Computed values

formula; symmetry; system; experimental value; functional; computed electronic band gap [eV]
trigonal SrAs₂O₆; #162; -; -; HSE06 hybrid DFT; 5.72
perovskite SrSnO₃; #62; -; band gap 3.9 eV (powder, 295 K, UV-Vis-NIR reflectance); evGW0; 4.29
rhombohedral Pd₈Pt₇WF₄₈ (palladium platinum tungsten fluoride); #148; -; -; r²SCAN0; 2.12
ScAlO3 perovskite; Pnma; -; -; evGW0; 8.20
In7AlSi8O28; C2; -; -; r²SCANh; 4.67
triclinic BaZnP₂O₇; #2; -; -; r2SCAN meta-GGA; 5.26
α-MgSO₄; -; spin-unpolarized; -; r2SCAN meta-GGA; 6.59
SrCeN2; R-3m; -; -; HSE06 hybrid DFT; 2.12
cubic Al₃₂SbN₃₁; #215; -; -; HSE06 hybrid DFT; 2.22
orthorhombic Mg₂InPN₄; #31; -; -; HSE06 hybrid DFT; 3.22
trigonal Ca₇MgTi₈Te₈O₄₈; #149; -; -; r²SCANh; 4.02
triclinic Ca₁₆AlGe₁₅O₄₈; #2; -; -; r²SCANh; 0.00
Gd3(BO3)2(OH)3; Cc; -; -; HSE06 hybrid DFT; 7.05
NiCo3Sb3S5; R3; -; -; r2SCAN meta-GGA; 0.00
monoclinic PbHg₇Zn₂₄S₃₂ (lead mercury zinc sulfide); #8; -; -; r²SCANh; 1.99
alpha-Ga₂O₃; #167; -; band gap 5.1 eV (α, corundum); an optimally tuned hybrid with spin-orbit coupling; 5.35
tetragonal BaMnCuAs₂ (barium manganese copper arsenide); #129; -; -; r2SCAN meta-GGA; 0.00
Sb2F7; P21/m; -; -; HSE06 hybrid DFT; 5.52
Sr4CaAu2O8; I4/mmm; -; -; HSE06 hybrid DFT; 2.82
orthorhombic Gd₄Mo₄O₁₁ (gadolinium molybdenum oxide); #55; -; -; HSE06 hybrid DFT; 0.75
orthorhombic PbTi₂SnO₆ (lead titanium tin oxide); #38; -; -; G0W0 with spin-orbit coupling; 3.03
monoclinic K₂GeSe₄; #14; -; -; HSE06 hybrid DFT; 2.71
Lu6WO12; R-3; -; -; DD-r²SCANH with spin-orbit coupling; 5.01
tetragonal Sr₃Ge₂O₇; #139; -; -; HSE06 hybrid DFT; 3.48